DFT results

strontium magnesium nitride Sr3MgN (space group #221) by PBEsol -> volume 29.7 Å³ per atom
AgMgBO3 (space group #2) by SevenNet-0 (machine-learned potential) -> volume 11.4 Å³ per atom
copper indium nitride Cu2InN (space group #166) by r²SCAN -> volume 13.5 Å³ per atom
HfNi4Cu (space group F-43m) by r²SCAN -> volume 12.2 Å³ per atom
EuOH (space group R-3m), -3% biaxial strain in the (0001) plane by PBEsol -> volume 12.7 Å³ per atom
Hf5GeN8 (space group #166) by r²SCAN -> volume 12.7 Å³ per atom
Ir4NiAu intermetallic (space group #123) by MACE-MPA-0 (machine-learned potential) -> volume 14.5 Å³ per atom
hafnium tin sulfide Hf2SnS6 (space group #12) by SevenNet-l3i5+D3(BJ) (machine-learned potential) -> volume 21.9 Å³ per atom
W5Mo intermetallic (space group #65) by HISS -> volume 15.7 Å³ per atom
wurtzite-kesterite Cu2ZnSiS4 by PET-OMat-S (machine-learned potential) -> volume 18.4 Å³ per atom [lab value: Cu2ZnSiS4 (Pmn21): volume = 18.26 Å³/atom (296 K, diffraction)]
lithium thallium aluminum selenide Li2TlAlSe4 (space group #82) by MS2 -> volume 25.0 Å³ per atom
ZrNi4Ag intermetallic (space group #216), biaxially strained by +2.4% in the (001) plane by r2SCAN+SOC -> volume 13.3 Å³ per atom